Calculated properties

We ran r2SCAN+SOC on hexagonal ordered Ta₀.₅Nb₀.₅C (space group P6̄m2, no. 187) (-1.6% biaxial strain in the (0001) plane) and found that its volume is 11.2 Å³/atom.

When wadsleyite (Mg₂SiO₄) is calculated with PET-OMAD-S (machine-learned potential), the volume is 9.7 Å³/atom. Experiment gives Mg2SiO4 (Imma) a volume of 9.61 Å³/atom (diffraction).

When tetragonal Zn₃Sn₂Se₂Te₃ (space group I4mm, no. 107) (at 2 GPa) is calculated with PET-OMat-S (machine-learned potential), the volume is 24.9 Å³/atom.

We ran MACE-MPA-0 (machine-learned potential) on tetragonal ZrNbO₄ (space group P4̄m2, no. 115) and found that its volume is 11.3 Å³/atom.